{"compound": "MgCd3S2Se2", "space_group": "R3m", "method": "r²SCAN+rVV10", "volume per atom [Å^3/atom]": 20.7}
{"compound": "CdO", "space_group": "R3m", "system": "-2% uniaxial strain along [0001]", "method": "PBEsol", "volume per atom [Å^3/atom]": 16.0, "experimental value": "unstrained CdO (Fm-3m): volume 12.94 Å³/atom (diffraction)"}